Simulation summary

ordered Al0.25Ga0.75N, 2D form by HSE06 -> CBM depth below vacuum 2.40 eV
half-Heusler ScAuSn (110) surface (F-43m), 4.5-Å-thick slab by vdW-DF-C09 -> CBM depth below vacuum 3.59 eV
trigonal PbSiN2 (P3m1), 2D form, 1 monolayer by PBE+D3 (remark: doubtful) -> CBM depth below vacuum 4.62 eV
zinc-blende GaP (F-43m), (110) surface, 5.8 Å film by MS2 -> CBM depth below vacuum 4.98 eV; vs lab value: electron affinity = 3.74 eV ((110) face, photoemission ionisation energy less the band gap)
diamond cubic Si (Fd-3m), (111) surface, 9.4 Å film, hydrogen-capped by LAK -> CBM depth below vacuum 3.39 eV
rhombohedral InScNP (11-20) surface (R3m), 7.5-Å-thick slab by GGA-PBEsol -> CBM depth below vacuum 3.69 eV
rhombohedral ordered InP0.4As0.6 (11-20) surface (R3m), 4.2-Å-thick slab by GGA-PBEsol -> CBM depth below vacuum 3.63 eV
rhombohedral HfSn2S6 (R-3), 2D form, N = 2 layers by GGA-PBE -> CBM depth below vacuum 5.85 eV
orthorhombic InGaAlAs3 (010) surface (Imm2), 6.2-Å-thick slab by r²SCAN -> CBM depth below vacuum 4.71 eV
orthorhombic zirconia (001) surface (Pnma), 9.7-Å-thick slab by r²SCAN -> CBM depth below vacuum 1.90 eV; vs lab value: ZrO2 (phase not stated): electron affinity = 2.5 eV
InGa2As2Sb (P3m1), (11-20) surface, 4.2 Å film by LDA -> CBM depth below vacuum 3.86 eV
3R-tungsten disulfide (R3m), 2D form, N = 4 layers by HSE06@PBE (remark: doubtful) -> CBM depth below vacuum 3.58 eV